Q: What does SOGGA give for In4S4TeSe (No. 44)?
A: The calculated VBM–CBM gap is 1.5 eV.

Q: What does r2SCAN meta-GGA give for Mg2SeTe (No. 123)?
A: The enthalpy of formation is -1.2 eV atom⁻¹.

Task: estimate the DFT (PBEsol) result for VRuTaO6 (P42nm).
Answer: magnetic moment per atom 0.0 Bohr magnetons per atom

Q: What does HSE06 hybrid DFT give for Cs2Rb2BeP2 (R-3m)?
A: The calculated VBM–CBM gap is 1.5 eV.

Task: estimate the r2SCAN meta-GGA result for CaZnLaAg (P4mm).
Answer: density 5.635 g/cm3, average nearest-neighbor distance 3.207 Å, a 3.702 Å, c lattice constant 7.574 Å and average nearest-neighbor distance at the 14-coordinate Zn site 3.434 Å

Q: What does HSE12s give for Ge3Si5 (R3m) (+1.6% uniaxial strain along [0001], other dimensions held)?
A: The lowest zone-center optical phonon frequency (negative if imaginary) is 67.07 cm-1.

Task: estimate the r2SCAN meta-GGA result for Sr5Se2S2Te (Cm) (remark: doubtful).
Answer: effective mass of electrons 0.40 m0

Task: estimate the SevenNet-0+D3(BJ) (machine-learned potential) result for ZrP2O6F2 (No. 164) (remark: without LO-TO splitting).
Answer: maximum zone-center phonon frequency (no LO-TO splitting) 1086 cm-1

Q: What does DFT (PBEsol) give for Zn6S2TeSe3 (No. 1)?
A: The maximum zone-centre vibrational frequency of the computational cell is 310.8 cm-1, the mixing energy relative to Zn3SSe2 and Zn3STe2 in the Cc structure is 7.909 meV per atom and the hole eff. mass (directional harmonic avg.) is 0.278 m0.

Task: estimate the DD-r²SCANH+SOC result for β-GaN.
Answer: calculated VBM–CBM gap 3.5 eV
In experiments on it, the band gap is 3.28 eV.

Q: What does DFT-LDA give for YInSbAsO8 (No. 119) (remark: doubtful: it includes the strain energy of another functional's geometry)?
A: The enthalpy of formation is -2.1 eV atom⁻¹.

Task: estimate the r2SCAN meta-GGA result for Rb2InBiI6 (R-3) (-2.4% biaxial strain in the (11-20) plane) (remark: without LO-TO splitting).
Answer: maximum zone-center phonon frequency (no LO-TO splitting) 113 cm-1

Task: estimate the rVV10 result for PtS2Cl2 (No. 12).
Answer: cell volume per atom 21 Å³/atom

Q: What does r2SCAN meta-GGA give for CaAg2 intermetallic (No. 74) (biaxial ε∥ = -3%, (010) plane)?
A: The lowest zone-center optical phonon frequency (negative if imaginary) is 48.89 cm-1.

Q: What does DFT (PBEsol) give for the cesium silver selenide CsAgSe (No. 129)?
A: The elastic modulus C13 is 16.12 GPa, the elastic modulus C33 is 28.41 GPa, the elastic modulus C44 is 9.12 GPa, the polycrystalline Poisson's ratio ν (Hill average) is 0.281, the polycrystalline longitudinal sound velocity is 2.475 km/s and the transverse wave speed cT in a polycrystalline solid is 1.365 km/s.

Q: What does GW (G0W0 from r²SCAN) give for the sodium molybdenum fluoride Na2MoF5 (No. 123) (remark: not the ground state)?
A: The calculated VBM–CBM gap is 4.2 eV.

Task: estimate the HSE06 hybrid DFT result for Ti2TaMo3 intermetallic (No. 156).
Answer: density of states N(E) averaged over approximately EF ± 0.2 eV 0.722 states/eV per atom

Task: estimate the r²SCAN+D3(BJ) result for hexagonal ZnTe (No. 186).
Answer: cell volume per atom 28 Å³/atom
Experimentally, ZnTe (P63mc) has a volume of 27.59 Å³/atom (diffraction).

Q: What does HSE06 hybrid DFT give for A15 Nb3Pt (No. 223)?
A: The density of states N(E) averaged over approximately EF ± 0.4 eV is 0.903 states/eV per atom.

Task: estimate the GAM result for the zirconium titanium tungsten carbide Zr2Ti3WC6 (No. 123).
Answer: cell volume per atom 11 Å³/atom

Task: estimate the HSEsol result for Cd2SeTe (R-3m).
Answer: cell volume per atom 24 Å³/atom

Task: estimate the mBEEF result for the magnesium cadmium telluride MgCd2Te3 (No. 6).
Answer: cell volume per atom 35 Å³/atom

Task: estimate the DFT-LDA result for TiMnTe4 (P-3m1).
Answer: density of states N(E) averaged over approximately EF ± 0.2 eV 0.664 states/eV per atom, degree of spin polarisation around EF -24.42 % and largest local spin magnetic moment μ_spin 2.844 Bohr magnetons

Q: What does evGW@r²SCAN give for the iron niobium oxide FeNbO4 (No. 30) (in the unit cell of ScNbO4)?
A: The calculated VBM–CBM gap is 4.3 eV.
Experiment gives unstrained FeNbO4 (phase not stated) an optical gap of 2.05 eV (indirect, photoelectrolysis quantum efficiency).

Q: What does DFT (PBEsol) give for Mg3ZrIr4 (Im-3m)?
A: The resistivity ρ at 300 K is 4 μΩ-cm.

Task: estimate the r²SCAN+rVV10 result for the sodium tin bromide NaSnBr3 (No. 36).
Answer: cell volume per atom 32 Å³/atom

Q: What does r²SCANh give for In3Al3NP5 (P3m1) (+1.5% uniaxial strain along [1-100], other dimensions held)?
A: The E_strain is 2.357 meV per atom and the axial stress under uniaxial loading (tensile positive) is 2.314 GPa.

Q: What does r2SCAN meta-GGA give for the silver hafnium phosphide Ag2HfP2 (No. 164)?
A: The cell volume per atom is 18 Å³/atom.

Task: estimate the r²SCAN+D3(BJ) result for AsCl2Br (P1).
Answer: effective mass of electrons 0.55 m0

Q: What does r2SCAN meta-GGA give for ZrSn3S5Se3 (No. 160)?
A: The cell volume per atom is 25 Å³/atom.

Task: estimate the HSE06 hybrid DFT result for the lithium magnesium mercury fluoride Li2MgHgF6 (No. 146).
Answer: effective mass of electrons 0.63 m0

Q: What does HISS give for In3Ga2P5 (R3m)?
A: The calculated Eg (direct) is 1.775 eV.